Calculated properties

[r2SCAN+D3(BJ)-ATM+SOC] LaSc2Al2 [P4/mbm], (100) surface, 8.5 Å film (remark: doubtful: it includes the strain energy of another functional's geometry): surface energy σ = 1.6 J m⁻²
[DFT-HSE06] Zn₂Hg₃SeTe₄ [No. 5] (remark: doubtful: it includes the strain energy of another functional's geometry): E_mix (ref. Zn₅SeTe₄ and Hg₅SeTe₄, both I4̄) = 4.356 meV per atom
[DFT-r2SCAN] ZrMo₂O₈ [No. 15]: unit-cell parameter a = 11.48 Å, lattice constant b = 7.919 Å, cell parameter along the c axis = 7.480 Å; vs experimental value: a = 11.424, b = 7.93, c = 7.461 Å (single crystal, 293 K, single-crystal X-ray diffraction, on the paper's own axes)
[DFT-PBEsol] beta-cristobalite SiO₂ [No. 227]: volume = 17 Å³ per atom; vs experimental value: volume 15.04 Å³/atom (diffraction)
[vdW-DF3-opt2] La₆SiP₂S₃ [No. 12]: near-Fermi-level density of states (DOS, window half-width ≈ 0.4 eV) = 0.343 states/eV per atom
[SevenNet-l3i5 (machine-learned potential)] Sc₅CoGa₄ [No. 123] (remark: without LO-TO splitting): highest Γ-point phonon frequency = 242 cm-1
[DFT-PBEsol] TaPd [P4/nmm], Li substituting for Pd, 1 in 16: near-Fermi-level density of states (DOS, window half-width ≈ 0.4 eV) = 0.651 states/eV per atom
[r2SCAN50] Se₂Cl [No. 12], point defect Te_Se (3-fold site), 1 in 24: calculated widest gap in the density of states around E_F = 3.706 eV, calculated energy gap between occupied and unoccupied states = 3.706 eV